AgGaO2 (space group P4/mmm) | PBE+D3(BJ) | stiffness matrix element C33 104.6 GPa | stiffness matrix element C44 1.88 GPa | VRH Poisson's ratio 0.400
Cd2SeTe (space group P3m1) | AM05 | stiffness matrix element C33 75.86 GPa | stiffness matrix element C44 12.44 GPa | VRH Poisson's ratio 0.367 | aggregate compressional wave velocity V_P 3.342 km s⁻¹ | transverse wave speed c_T in a polycrystalline solid 1.533 km s⁻¹ | θ_D from elastic constants 163.5 K
tetragonal TiO2 (space group P42/mnm, No. 136), in the SnO2 lattice | r²SCAN | stiffness matrix element C33 266.4 GPa | stiffness matrix element C44 93.71 GPa | VRH Poisson's ratio 0.181 | aggregate compressional wave velocity V_P 7.732 km s⁻¹ | transverse wave speed c_T in a polycrystalline solid 4.825 km s⁻¹ | θ_D from elastic constants 688.5 K; vs measured: unstrained TiO2 (P42/mnm): C33 = 480 GPa, C44 = 123.8 GPa (single crystal, 300 K); unstrained TiO2 (rutile, P42/mnm): Poisson's ratio = 0.28, longitudinal speed of sound = 9.21 km/s, transverse speed of sound = 5.4 km/s (single crystal), Debye temperature = 760 K
moissanite-6H (SiC) | PBEsol | stiffness matrix element C33 546.4 GPa | stiffness matrix element C44 159.5 GPa | VRH Poisson's ratio 0.171 | Vickers hardness predicted by an empirical model 28.15 GPa | aggregate compressional wave velocity V_P 12.09 km s⁻¹ | transverse wave speed c_T in a polycrystalline solid 7.614 km s⁻¹; vs measured: C33 = 564 GPa (6H, 70 to 300 K), C44 = 168 GPa (6H, single crystal, 298 K, mixed polytype specimen, predominantly 6H), Poisson's ratio = 0.16 (α (mainly 6H), ceramic, pressureless sintered with B, residual graphite, density 3.163 g/cm3, ultrasonic wave speeds), Knoop hardness = 2480 kgf/mm² (6H), longitudinal speed of sound = 13300 m/s (6H, 300 K, ultrasonic resonance); SiC (phase not stated): transverse speed of sound = 7.49 km/s
SrMg2Bi2 (space group P-3m1) | LDA | stiffness matrix element C33 66.17 GPa | stiffness matrix element C44 28.98 GPa | VRH Poisson's ratio 0.234 | aggregate compressional wave velocity V_P 3.528 km s⁻¹ | transverse wave speed c_T in a polycrystalline solid 2.080 km s⁻¹ | θ_D from elastic constants 219.5 K
tetragonal Al6WTi (space group P4/mmm, No. 123) | PBE | stiffness matrix element C33 261.7 GPa | stiffness matrix element C44 101.4 GPa | VRH Poisson's ratio 0.203 | aggregate compressional wave velocity V_P 6.839 km s⁻¹ | transverse wave speed c_T in a polycrystalline solid 4.176 km s⁻¹ | θ_D from elastic constants 550.7 K
rhombohedral InBNP (space group R3m, No. 160) | LDA | stiffness matrix element C33 349.8 GPa | stiffness matrix element C44 55.54 GPa
CsKI2 (space group R-3m), at 2 GPa | PBE | stiffness matrix element C33 24.20 GPa | stiffness matrix element C44 14.38 GPa | VRH Poisson's ratio 0.350 | aggregate compressional wave velocity V_P 2.673 km s⁻¹ | transverse wave speed c_T in a polycrystalline solid 1.285 km s⁻¹ | θ_D from elastic constants 120.0 K
tetragonal SnSi2Ge3 (space group I-4m2, No. 119) | PBE | stiffness matrix element C33 109.0 GPa | stiffness matrix element C44 54.03 GPa | VRH Poisson's ratio 0.205 | Vickers hardness predicted by an empirical model 6.894 GPa | aggregate compressional wave velocity V_P 5.268 km s⁻¹ | transverse wave speed c_T in a polycrystalline solid 3.209 km s⁻¹
wurtzite AlAs (space group P63mc) | r²SCAN+D3(BJ) | stiffness matrix element C33 164.8 GPa | stiffness matrix element C44 35.58 GPa | VRH Poisson's ratio 0.266 | Vickers hardness predicted by an empirical model 6.591 GPa | aggregate compressional wave velocity V_P 6.051 km s⁻¹ | transverse wave speed c_T in a polycrystalline solid 3.418 km s⁻¹; vs measured: AlAs (F-43m): longitudinal speed of sound = 5.7 km/s (approximate, derived from GaAs/AlAs superlattice line frequencies with elastic model, along growth axis, Raman folded acoustic phonons); AlAs (sphalerite, F-43m): microindentation hardness = 5 GPa (50 g load); AlAs (zincblende, F-43m): Poisson's ratio = 0.26
tetragonal ZrO2 (space group I4/m, No. 87) | PBEsol | stiffness matrix element C33 196.3 GPa | stiffness matrix element C44 25.79 GPa | VRH Poisson's ratio 0.334 | aggregate compressional wave velocity V_P 5.715 km s⁻¹ | transverse wave speed c_T in a polycrystalline solid 2.853 km s⁻¹ | θ_D from elastic constants 393.6 K; vs measured: ZrO2 (phase not stated): Poisson's ratio = 0.31 (ceramic, sintered), longitudinal speed of sound = 7020 m/s (ceramic, sample density 5.70 g/cm3), transverse speed of sound = 3660 m/s (ceramic, sample density 5.70 g/cm3)
hexagonal Ga2InN3 (space group P63mc, No. 186) | r²SCAN | stiffness matrix element C33 350.5 GPa | stiffness matrix element C44 69.86 GPa | VRH Poisson's ratio 0.286 | Vickers hardness predicted by an empirical model 12.82 GPa | aggregate compressional wave velocity V_P 6.638 km s⁻¹ | transverse wave speed c_T in a polycrystalline solid 3.631 km s⁻¹